Calculated properties

Compound & Space group & Case & Method & Remark & Result & experiment \\
\hline
MnFe3 & P2/m & +1.12% shear strain between [001] and [010] & DFT (PBEsol) & - & density of states within about 0.2 eV of the Fermi level 1.083 states/eV per atom; mean Fermi velocity 2.652 10⁵ m/s; spin polarisation near the Fermi level 41.89 %; largest spin moment on one atom 2.088 μB; energy relative to the unstrained cell 0.617 meV/atom; shear stress 1.614 GPa & - \\
monoclinic ordered NiGe₀.₂₅Si₀.₇₅ & Pm & - & DFT (PBEsol) & doubtful & density of states at the Fermi level 0.255 states/eV per atom & - \\
monoclinic VTi₃O₈ & Cm & (001)-plane biaxial strain: +1% & DFT (PBE) & - & volume 11.7 Å³/atom & - \\
monoclinic ordered Ga₀.₇₅Al₀.₂₅As & Pm & (001)-plane biaxial strain: +2% & DFT (PBEsol) & - & lattice constant a 7.078 Å; lattice constant b 4.096 Å; lattice constant c 13.10 Å; density 4.687 g/cm³; mean distance to the nearest neighbour 2.476 Å; shortest distance from Ga to its first shell of neighbours 2.475 Å & - \\
β-nickel monoaluminide & - & - & DFT (PBE) & - & bulk modulus 159 GPa & bulk modulus = 158 GPa \\
β-potassium bismuth sulfide & - & - & MACE-MPA-0 (machine-learned potential) & - & volume 27.9 Å³/atom & volume = 27.18 Å³/atom (293 K, diffraction) \\
cubic Sr₄Cl₅F₃ & P4̄3m & - & PET-MAD-S 1.6 (machine-learned potential) & - & energy of formation -3.23 eV/atom & - \\
zinc-blende CdS & F-43m & - & DFT (PBEsol) & - & mean electron mass 0.11 m_e & CdS (phase not stated): electron mass = 0.21 m_e (weighted average over directions) \\
hexagonal Ag₉Ni & P6̄m2 & - & DFT (PBEsol) & - & energy of formation 0.08 eV/atom & - \\
monoclinic SnZrO₄ & C2 & (001)-plane biaxial strain: +1.5% & HSE06@PBE & - & calculated smallest direct gap 4.279 eV & - \\
monoclinic Sr₂SbVO₆ & Pm & uniaxial strain ∥ [100]: +1% & SevenNet-l3i5 (machine-learned potential) & - & volume 16.3 Å³/atom & - \\
rhombohedral CdK₄P₂ & R3̄m & uniaxial strain ∥ [0001]: +1% & DFT (LDA) & - & energy relative to the unstrained cell 0.410 meV/atom; uniaxial stress, positive in tension 0.432 GPa & - \\
tetragonal ordered Sc₀.₅In₀.₂₅Al₀.₂₅N & P4/mmm & - & hybrid DFT (HSE06) & - & calculated band gap 2.00 eV & - \\
hexagonal zinc selenide & - & - & PW91 & - & volume 24.1 Å³/atom & volume = 22.39 Å³/atom (diffraction) \\
rock-salt TiN & Fm-3m & - & DFT (r2SCAN) & - & volume 9.5 Å³/atom & volume = 9.51 Å³/atom (diffraction) \\
8H-silicon carbide & - & uniaxial strain ∥ [112̄0]: +0.75% & DFT (PBE) & - & mean transverse strain -0.109 % & - \\